How well do first-principles methods describe PN9S (P21/c)?

Volume. Calculations give 15.81 Å³/atom with r2SCAN+rVV10. Experiment gives 16.36 Å³/atom (150 K, diffraction).